Sr3V2O8 (space group R-3m) by DFT-PBEsol -> lowest Γ-point phonon frequency excluding acoustic modes (imaginary reported as negative) -77.80 1/cm, ⟨ε_∞⟩ 3.917, polarization-averaged long-wavelength refractive index 1.979, Δn (n_e − n_o) 0.013
tetragonal Na2AuInP2 (space group P-4m2, tetragonal) by MS2 -> enthalpy of formation -0.2 eV atom⁻¹
TiO2 (space group I41/amd), on the lattice of HfO2 by DFT-PBE (remark: without LO-TO splitting) -> highest phonon wavenumber at q = 0 (without LO–TO splitting) 464 1/cm [measured: unstrained TiO2 (P42/mnm): highest zone-centre phonon 828 cm⁻¹ (300 K, polarised Raman)]
layered Li2MnO3 (space group C2/m, monoclinic), -3% biaxial strain parallel to (001) by DFT (LDA) (remark: doubtful) -> effective mass of electrons 3.28 m_0
MoRu4 (space group P-6m2), +2% biaxial strain in the (0001) plane by PET-OMat-S (machine-learned potential) -> cell volume per atom 15 Å³ per atom
PbSiGe2 (space group P3m1) by DFT-PBEsol -> cell volume per atom 26 Å³ per atom
rhombohedral Mn2HfTiO6 (space group R3, rhombohedral) by SevenNet-l3i5 (machine-learned potential) -> arithmetic mean of the Voigt and Reuss shear moduli 51.26 GPa, aggregate Young's modulus Y (VRH) 138.2 GPa, elastic stiffness constant C11 261.2 GPa, elastic stiffness constant C12 139.3 GPa, elastic stiffness constant C13 96.01 GPa, elastic stiffness constant C33 202.1 GPa
tetragonal ScSr2VO6 (space group P4/mmm, tetragonal) by DFT-PBE -> mass per unit volume 4.824 g cm⁻³, average nearest-neighbor distance 2.091 Å, unit-cell parameter a 4.001 Å, c 7.895 Å, avg. NN distance at the Sr site (12 neighbors) 2.820 Å
rhombohedral Li2BiNbO6 (space group R3, rhombohedral), [0001] axis strained uniaxially by +1.5% by DFT (LDA) -> calculated direct band gap 1.650 eV
tetragonal ZnAl2SiO6 (space group I4/m, tetragonal) by DFT (LDA) (remark: doubtful) -> m_h* (harmonic average over directions) 1.792 m_0
monoclinic CdZnO2 (space group Cm, monoclinic) by DFT-PBEsol -> avg. NN distance at the Cd site (4 neighbors) 2.170 Å
rhombohedral Hg5Se2Te3 (space group R3m, rhombohedral), (001) biaxial strain, ε_∥ = +3%, ε_⊥ = 0 by DFT-PBE -> E_strained − E_unstrained 15.19 meV per atom, average in-plane normal stress (+ tensile, − compressive) 2.198 GPa
trigonal TaWCrN3 (space group P3m1, trigonal) by DFT (LDA) (remark: doubtful: the result may owe much to the strain of another method's geometry) -> magnetization M 0.3 μ_B/atom
SbVTe4, sheet, +1.5% uniaxial strain in its plane, at right angles to a shortest lattice vector by DFT-PBE -> vacuum work function 5.1 eV
monoclinic SnSi5Ge6 (space group C2, monoclinic) by DFT (r2SCAN) -> cell volume per atom 22 Å³ per atom
B2 MnAu, -1.5% biaxial strain parallel to (111) by DFT (r2SCAN) -> magnetization M 0.0 μ_B/atom
monoclinic SnGeSi2O8 (space group C2, monoclinic) by DFT-PBE -> unit-cell parameter a 7.273 Å, b-axis lattice constant 7.255 Å, c 7.353 Å, mass per unit volume 3.214 g cm⁻³, average nearest-neighbor distance 1.683 Å, interaxial angle β in the conventional cell 90.04 °
B1 silicon carbide by DFT (r2SCAN) (remark: doubtful: it includes the strain energy of another functional's geometry) -> enthalpy of formation 0.5 eV atom⁻¹ [measured: SiC (cubic, beta, F-43m): formation enthalpy -65.3 kJ/mol, or -0.338 eV/atom (298.15 K)]
rhombohedral SnBi2S6 (space group R3, rhombohedral), -1% biaxial strain parallel to (0001) by PBE+D3(BJ) -> density of states N(E) averaged over approximately E_F ± 0.2 eV 0.472 states/eV per atom, E_strained − E_unstrained 1.017 meV per atom, average in-plane normal stress (+ tensile, − compressive) -0.680 GPa
tetragonal copper gallium diselenide (CuGaSe2) (space group I4_1/amd, tetragonal) by DFT (r2SCAN) (remark: doubtful: it includes the strain energy of another functional's geometry) -> E − E(I-42d) 259.7 meV per atom
trigonal Ba2TiCrO6 (space group P3m1, trigonal) by PBE+U -> largest local magnetic moment (spin contribution) 2.610 μ_B
rocksalt sodium bromide by hybrid DFT (HSE06) -> calculated band-gap energy 5.4 eV [measured: band gap 7.7 eV (single crystal)]
L12 MnNi3 (space group Pm-3m) by MEAM (force field) -> polycrystalline longitudinal sound velocity 5.638 km s⁻¹, aggregate shear-wave velocity V_S 2.895 km s⁻¹, elastic-constant Debye temperature T_D 430.4 K
beta-gallium(II) sulfide (space group P6_3/mmc, hexagonal), [1-100] axis strained uniaxially by +0.75% by PBE+D3(BJ) -> mean strain normal to the load axis -0.188 %